PBE+D3(BJ) run on wurtzite InSb, biaxial ε∥ = +0.5%, (11-20) plane finished: E_strain = 0.342 meV/atom, ⟨σ∥⟩ (tension positive) = 0.366 GPa
DFT (PBEsol) run on ordered Mg0.5Hg0.5Br2, nanosheet finished: E_vac − E_CBM = 4.80 eV
DFT-LDA run on GaInO7Zn4 (P63/mmc) (remark: doubtful: it includes the strain energy of another functional's geometry) finished: formation enthalpy = -1.84 eV per atom
Tersoff (force field) run on O2Si (Imma), biaxial ε∥ = -0.8%, (100) plane finished: atomic volume = 19.5 Å^3/atom; vs lab value: unstrained O2Si (P3221): volume 12.55 Å³/atom (diffraction)
DFT (PBE) run on Ge2Pb3C3Sn2 (P3m1) finished: atomic volume = 22.6 Å^3/atom
DFT (PBE) run on O4PdSe (C2/c), [100]–[010] shear strain: +2.4% finished: theoretical band-gap energy = 0.98 eV
PET-OMAD-S (machine-learned potential) run on AlCNi3 (Pm-3m) finished: atomic volume = 10.4 Å^3/atom
Stillinger-Weber (force field) run on Hg2S2SeZn (P3m1), uniaxially strained by -3% along [1-100] (remark: without LO-TO splitting) finished: highest Γ-point phonon frequency = 427 1/cm
optB86b-vdW run on ordered YSc2.5Ga0.5N4 (C222) finished: average electron effective mass = 0.23 m_0
PET-MAD-S 1.6 (machine-learned potential) run on SrMgSe2 (R-3m), -2.25% biaxial strain in the (0001) plane, other dimensions held finished: E_strain = 10.76 meV/atom, ⟨σ∥⟩ (tension positive) = -3.162 GPa
AM05 run on Ni5Pd2 (C2/m), spin-restricted finished: electronic DOS in a window of about ±0.2 eV centered on the Fermi energy = 2.914 states/eV per atom, total energy minus that of the run with ferromagnetic starting moments = 60.10 meV per Ni atom
PW91 run on infinite-layer CaCuO2, biaxial ε∥ = +2.4%, (001) plane finished: electronic DOS in a window of about ±0.2 eV centered on the Fermi energy = 0.202 states/eV per atom, average electron speed at the Fermi level = 6.075 10⁵ m/s, E_strain = 16.86 meV/atom, ⟨σ∥⟩ (tension positive) = 9.272 GPa
DFT (PBE) run on C2GaV (P3m1), uniaxially strained by -2.25% along [0001] (remark: doubtful) finished: E_strain = 4.248 meV/atom
PBE+D3(BJ) run on GaTe4V (P2/m), uniaxially strained by -1.5% along [001] finished: net magnetization = 0.00 Bohr magnetons per atom
DFT (PBEsol) run on HfZr2TiO8 (P-4m2) finished: formation enthalpy = -3.41 eV per atom
r2SCAN meta-GGA run on Si2SrZr (Amm2) finished: N(EF) = 0.459 states/eV per atom, average electron speed at the Fermi level = 4.378 10⁵ m/s